{"compound": "CsTl2BiF6", "space_group": "No. 14", "method": "r2SCAN", "atomic volume [A^3/atom]": 22.6}
{"compound": "Tl2Cu(SeO3)2", "space_group": "No. 12", "method": "r²SCAN+rVV10", "atomic volume [A^3/atom]": 17.1}
{"compound": "LiBa2AlGe2", "space_group": "Ibam", "method": "r2SCAN", "atomic volume [A^3/atom]": 27.1}
{"compound": "CaGeTe2", "space_group": "No. 166", "method": "r²SCAN+rVV10", "atomic volume [A^3/atom]": 29.4}
{"compound": "Cs2Pu3RuO12", "space_group": "No. 2", "method": "r²SCAN+U", "atomic volume [A^3/atom]": 18.0}
{"compound": "Pd2PtZn", "space_group": "No. 123", "method": "r2SCAN", "atomic volume [A^3/atom]": 14.6}
{"compound": "Y2RhIrB2N2", "space_group": "No. 115", "method": "r2SCAN", "atomic volume [A^3/atom]": 12.8}
{"compound": "La3YN4", "space_group": "No. 13", "method": "r2SCAN", "atomic volume [A^3/atom]": 17.6}
{"compound": "KTlAsSe3", "space_group": "Pmmn", "method": "r²SCAN+rVV10", "atomic volume [A^3/atom]": 30.5}
{"compound": "C12H14Cr2N2O7", "space_group": "P21", "method": "r²SCAN+rVV10", "atomic volume [A^3/atom]": 9.8}
{"compound": "Sr4Mg3Rh2", "space_group": "C2/m", "method": "r2SCAN", "atomic volume [A^3/atom]": 30.5}
{"compound": "Sr4Ti3TaO12", "space_group": "No. 229", "method": "r²SCAN+U", "atomic volume [A^3/atom]": 12.3}
{"compound": "LuNbB4", "space_group": "P6/mmm", "method": "r2SCAN", "atomic volume [A^3/atom]": 10.0}
{"compound": "Rb11O5Br", "space_group": "C2/m", "method": "r²SCAN+rVV10", "atomic volume [A^3/atom]": 27.8}
{"compound": "La2Ag", "space_group": "No. 123", "method": "r2SCAN", "atomic volume [A^3/atom]": 30.9}
{"compound": "ThMgZn4", "space_group": "No. 191", "method": "r2SCAN", "atomic volume [A^3/atom]": 19.0}
{"compound": "MgVNi6", "space_group": "No. 123", "method": "r2SCAN", "atomic volume [A^3/atom]": 11.2}
{"compound": "CsAlThSe4", "space_group": "No. 11", "method": "r²SCAN+rVV10", "atomic volume [A^3/atom]": 31.0}
{"compound": "BaAuIn2Si", "space_group": "No. 107", "method": "r2SCAN", "atomic volume [A^3/atom]": 25.2}
{"compound": "Ag3Bi3TiS8", "space_group": "R-3m", "method": "r2SCAN", "atomic volume [A^3/atom]": 22.8}
{"compound": "ZrCr2", "space_group": "Cmcm", "experimental value": "ZrCr2 (Fd-3m): volume 15.65 Å³/atom (diffraction)", "method": "r2SCAN", "atomic volume [A^3/atom]": 16.6}
{"compound": "Y3Cu6Ga5", "space_group": "No. 71", "method": "r2SCAN", "atomic volume [A^3/atom]": 16.5}
{"compound": "Dy3Tl5", "space_group": "No. 63", "method": "r2SCAN", "atomic volume [A^3/atom]": 26.4}
{"compound": "Ac6ZnSi2S14", "space_group": "No. 143", "method": "r²SCAN+rVV10", "atomic volume [A^3/atom]": 25.3}